Computed values

Calculations on C1 Mo1 Ti1 [I4̄m2] with MACE-MPA-0 (machine-learned potential) yield a volume per atom of 13 Å3/atom.

With DFT-PBEsol, we obtain for NaLaCd4P4 [P2/m] a volume per atom of 22 Å3/atom.

With DFT (LDA), we obtain for 2H-GaAs a volume per atom of 22 Å3/atom. In experiments on GaAs (F-43m), the volume is 22.59 Å³/atom (diffraction).

Calculations on Ca2 N1 [R3̄m] with DFT-PBEsol yield a volume per atom of 23 Å3/atom. Experiment gives it a volume of 24.02 Å³/atom (298 K, diffraction).

Calculations on Cd5 S2 Se2 Te1 [I4̄m2] with MACE-MPA-0 (machine-learned potential) yield a volume per atom of 30 Å3/atom.

With PET-OMAD-S (machine-learned potential), we obtain for Au1 Pb4 Pd1 [I422] a volume per atom of 24 Å3/atom.

Calculations on Hf1 Mg1 O6 Pb1 Ti1 [R3m] with DFT-PBE yield a volume per atom of 13 Å3/atom.

With DFT-r2SCAN, we obtain for Hf1 N2 W1 [P6̄m2] a volume per atom of 11 Å3/atom.

With DFT-PBEsol, we obtain for C5 Hf8 [R3̄m] a volume per atom of 15 Å3/atom.

With RPBE, we obtain for Ni3 Pb2 S2 [R3̄m] a volume per atom of 19 Å3/atom. Measurements on it find a volume of 17.51 Å³/atom (diffraction).

Calculations on Li4MgHg3 [Im-3m] with MACE-MPA-0 (machine-learned potential) yield a volume per atom of 18 Å3/atom.

Calculations on Cl6 Na1 Nb1 [P2₁/c] with r2SCAN+D3(BJ) yield a volume per atom of 25 Å3/atom. Experiment gives Cl6 Na1 Nb1 (P21/c) a volume of 26.04 Å³/atom (diffraction).